First-principles data

tetragonal BaTe3 (barium tritelluride) in No. 113
functional: r2SCAN
remark: doubtful
one-third of the trace of the high-frequency dielectric tensor: 10.41
directionally averaged long-wavelength refractive index: 3.226

tetragonal ordered Cd0.5Hg0.5Br2 in No. 115
functional: PBE+D3(BJ)
one-third of the trace of the high-frequency dielectric tensor: 4.294
directionally averaged long-wavelength refractive index: 2.072

orthorhombic Ag1 Cs1 O1 in No. 63
functional: PBEsol
one-third of the trace of the high-frequency dielectric tensor: 3.811

cubic GaAs (gallium arsenide) in No. 216, on the lattice of GaP
functional: PBE
remark: doubtful
one-third of the trace of the high-frequency dielectric tensor: 12.21
directionally averaged long-wavelength refractive index: 3.494
lab value: unstrained GaAs (F-43m): electronic permittivity 10.9 (used at 9-11 um); unstrained GaAs (zincblende, F-43m): refractive index 3.4 (300 K)

zinc blende aluminum nitride, at 3 GPa
functional: PBE
one-third of the trace of the high-frequency dielectric tensor: 4.588
directionally averaged long-wavelength refractive index: 2.142
optical birefringence (extraordinary minus ordinary): 0.000
lab value: AlN (P63mc) at ambient pressure: refractive index 2.15 (at 413.3 nm); AlN (zinc blende, F-43m) at ambient pressure: electronic permittivity 4.2

MgTiO3 in I4/mcm
functional: LDA
one-third of the trace of the high-frequency dielectric tensor: 6.387
directionally averaged long-wavelength refractive index: 2.527
optical birefringence (extraordinary minus ordinary): -0.022
lab value: MgTiO3 (geikielite (hexagonal), R-3): refractive index 2.19 (mean index)

monoclinic ordered In0.25Al0.75P0.5As0.5 in No. 6, +2.4% biaxial strain in the (001) plane
functional: PBE
remark: doubtful
one-third of the trace of the high-frequency dielectric tensor: 10.05
directionally averaged long-wavelength refractive index: 3.170

Mg4As2Se in P-6m2
functional: PBEsol
remark: doubtful
one-third of the trace of the high-frequency dielectric tensor: 7.729
directionally averaged long-wavelength refractive index: 2.780

NaAsF6 in Fm-3m
functional: PBEsol
one-third of the trace of the high-frequency dielectric tensor: 1.743
directionally averaged long-wavelength refractive index: 1.320
optical birefringence (extraordinary minus ordinary): 0.000

zinc blende scandium nitride
functional: PBEsol
one-third of the trace of the high-frequency dielectric tensor: 6.751
lab value: ScN (Fm-3m): electronic permittivity 8.3 (film, spectroscopic ellipsometry)

tetragonal ordered ZnSe0.5Te0.5 in No. 115
functional: PBEsol
remark: doubtful
one-third of the trace of the high-frequency dielectric tensor: 8.531
directionally averaged long-wavelength refractive index: 2.921

monoclinic O5 Sn1 W1 in No. 6
functional: PBE
remark: doubtful
one-third of the trace of the high-frequency dielectric tensor: 5.804
directionally averaged long-wavelength refractive index: 2.409

trigonal ordered Mg0.5Zn0.5O in No. 156, +3% biaxial strain in the (0001) plane
functional: PBE+D3(BJ)
one-third of the trace of the high-frequency dielectric tensor: 3.828
directionally averaged long-wavelength refractive index: 1.956

hexagonal ordered GaSe0.5S0.5 in No. 186, +1% uniaxial strain along [1-100]
functional: PBE+D3(BJ)
remark: doubtful
one-third of the trace of the high-frequency dielectric tensor: 7.194
directionally averaged long-wavelength refractive index: 2.682
lab value: unstrained GaSe0.5S0.5 (alloy, P63/mmc): electronic permittivity 6.21 (single-oscillator fit of optical refractive index)

monoclinic Sb2S3 (antimony trisulfide) in No. 12, +3% biaxial strain in the (001) plane
functional: r2SCAN+D3(BJ)
remark: doubtful
one-third of the trace of the high-frequency dielectric tensor: 9.447
directionally averaged long-wavelength refractive index: 3.074
lab value: unstrained Sb2S3 (Pnma): electronic permittivity 9.5 (along c, 320 K, infrared reflectance), refractive index 3.308 (at 1550 nm, crystalline state, ellipsometry)

trigonal ordered In0.5Al0.5N in No. 156
functional: PBEsol
remark: doubtful
one-third of the trace of the high-frequency dielectric tensor: 6.370

alpha-PbO2-type germanium dioxide
functional: LDA
one-third of the trace of the high-frequency dielectric tensor: 4.594
directionally averaged long-wavelength refractive index: 2.143
lab value: GeO2 (P42/mnm): electronic permittivity 4.4 (along c); GeO2 (quartz, P3121): refractive index 1.735

tetragonal H4 Li2 Ni1 in No. 139
functional: PBEsol
remark: doubtful
one-third of the trace of the high-frequency dielectric tensor: 6.260
directionally averaged long-wavelength refractive index: 2.502

tetragonal ordered Sn0.5Ge0.5O2 in No. 109, +3% biaxial strain in the (001) plane, other dimensions held
functional: PBEsol
remark: doubtful
one-third of the trace of the high-frequency dielectric tensor: 5.000
directionally averaged long-wavelength refractive index: 2.236

monoclinic Al3 As1 P1 Sb1 in No. 8, +4.5% biaxial strain in the (001) plane, other dimensions held
functional: PBEsol
remark: doubtful
one-third of the trace of the high-frequency dielectric tensor: 10.93

trigonal Al2 As3 Ga1 in No. 156, +1.6% uniaxial strain along [1-100]
functional: PBEsol
remark: doubtful
one-third of the trace of the high-frequency dielectric tensor: 11.15
directionally averaged long-wavelength refractive index: 3.339

tetragonal As1 Mg1 Na1 in No. 129, -1.5% uniaxial strain along [100]
functional: PBEsol
remark: doubtful
one-third of the trace of the high-frequency dielectric tensor: 8.222
directionally averaged long-wavelength refractive index: 2.867

monoclinic calcium carbide-III
functional: PBEsol
one-third of the trace of the high-frequency dielectric tensor: 4.084
directionally averaged long-wavelength refractive index: 2.021
lab value: CaC2 (I4/mmm): refractive index 1.75

KLiPdBr4 in Pmmm
functional: PBE
remark: doubtful
one-third of the trace of the high-frequency dielectric tensor: 3.397